Calculated properties

We ran r2SCAN on half-Heusler LiAlSi and found that its volume is 17.3 Å³/atom. In experiments on it, the volume is 17.38 Å³/atom (diffraction). When GeW2O8 (P2/c) is calculated with HSE06, the volume is 11.2 Å³/atom.